Simulation summary

K3LuSi2O7 (P63/mmc) | r²SCAN | volume per atom 15.2 A^3/atom; vs lab value: volume = 15.09 Å³/atom (diffraction)
orthorhombic LiGe2N3 (Cmc21) | r²SCAN | enthalpy of formation -0.38 eV atom⁻¹
Si: silicon with 1 C and 2 H added, structure 332b19 | r²SCAN | net change in energy since the start -0.32 eV
orthorhombic SrSnO3 (Pnma), (110) face | r²SCAN | surface formation energy 1.34 J m-2
rhombohedral Nd4Ti3O12 (R-3), (11-20) face | r²SCAN | surface formation energy 1.30 J m-2
Cs3OCl (Pnma) | r2SCAN+rVV10 | net magnetic moment μ 0.00 μ_B/atom
rhombohedral CaAlGeH (R-3m) | r2SCAN+rVV10 | net magnetic moment μ 0.00 μ_B/atom
YAl (Pm-3m) | r2SCAN+rVV10 | enthalpy of formation -0.45 eV atom⁻¹
rhombohedral YThP2 (R-3m) | r²SCAN | volume per atom 24.1 A^3/atom
orthorhombic Pt2GaB (Amm2) | PBE | volume per atom 13.4 A^3/atom
orthorhombic HoScCl6 (F222) | r2SCAN+rVV10 (remark: 4f levels left out) | calculated band gap E_g 4.19 eV
orthorhombic La2Rh2Ga (Cmce) | r²SCAN | calculated density 8.33 g/cm^3 | E_hull (compound itself excluded from the hull) 21 meV per atom | cohesive energy of the solid 5.15 eV atom⁻¹ | Fermi-level density of states 0.83 per eV per atom
tetragonal Cs2PdI2Cl4 (I4/mmm), (100) face | r2SCAN+rVV10 | surface formation energy 0.24 J m-2
tetragonal ErPt2Si2 (I4/mmm), (112) face | r²SCAN | surface formation energy 1.39 J m-2
tetragonal Pd4Sb (I4/m), (121) face | RPBE | E_ad of O using RPBE 1.74 eV | RPBE E_ad(OH) 0.85 eV | ΔE(*O) − ΔE(*OH) (GGA-RPBE) 0.89 eV
hexagonal KZnSb (P-6m2), interstitial hydrogen atom (H(i)) | the study of a defect in HSE06 (on r2SCAN+rVV10's structures) | donor level below the CBM (HSE06) 0.99 eV | defect acceptor charge transition level (CTL) relative to E_V from the HSE06 hybrid functional 0.26 eV | distance of the deepest charge transition level from the closer band edge, calculated with HSE06 0.26 eV
CsLiWO4 (F-43m) | rev-vdW-DF2 | calculated band gap E_g 4.18 eV
SnSe with Na impurities at 10^20.2 cm⁻³, grown at 550 °C under conditions corresponding to 1 on a scale from anion-poor (0) to anion-rich (1) | VASP (PBEsol with hybrid band edges) (remark: in holes, at the solubility limit) | log10 of the maximum achievable doping in cm⁻³ 20.16
H|Ge2Si1|H at −0.7% strain with 6×10¹² electrons per cm² | r²SCAN | Stark-induced change in the band gap 51 meV | capacitance equivalent thickness 1.84 nm
SiO2: α-quartz with 1 Al, 1 N and 1 H added, and 2 O and 1 Si removed, in charge state +2, structure 3dbebd | Our DFT code (PBEsol) | net change in energy since the start -0.21 eV
monoclinic PdPt3Ga2Al2 (P21) | r²SCAN | calculated density 12.55 g/cm^3 | E_hull (compound itself excluded from the hull) 12 meV per atom | cohesive energy of the solid 5.14 eV atom⁻¹ | Fermi-level density of states 0.22 per eV per atom
cubic Zr2C (Fd-3m) | r²SCAN | calculated density 6.16 g/cm^3 | E_hull (compound itself excluded from the hull) -3 meV per atom | cohesive energy of the solid 7.07 eV atom⁻¹ | Fermi-level density of states 0.29 per eV per atom
tetragonal RbSn2Cl5 (I4/mcm) | HSE06 | calculated E_g^dir 3.88 eV
tetragonal ThRuSi (P4/nmm) | r²SCAN | calculated density 9.73 g/cm^3 | E_hull (compound itself excluded from the hull) 5 meV per atom | cohesive energy of the solid 6.48 eV atom⁻¹ | Fermi-level density of states 0.71 per eV per atom
monoclinic Zn3AsICl2 (Pm) | r2SCAN+rVV10 | net magnetic moment μ 0.00 μ_B/atom
rhombohedral Ba3Sc4O9 (R-3) | r²SCAN | enthalpy of formation -3.52 eV atom⁻¹
tetragonal Cu2BeS2 (P41212) | r²SCAN | calculated density 4.13 g/cm^3 | E_hull (compound itself excluded from the hull) 84 meV per atom | cohesive energy of the solid 4.04 eV atom⁻¹
cubic La3Y (Pm-3m), (111) face | PBE | workfunction 3.17 eV
orthorhombic La2NCl3 (Ibam) | HSE06 | calculated E_g^dir 4.47 eV
Cs2Li2Pt3Ga4 (P-3m1) | PBE | net magnetic moment μ 0.00 μ_B/atom
B4AsP3 (P-43m) | r²SCAN | volume per atom 12.2 A^3/atom
monoclinic Y2Hf4W9Re3 (C2/m) | PBE | net magnetic moment μ 0.00 μ_B/atom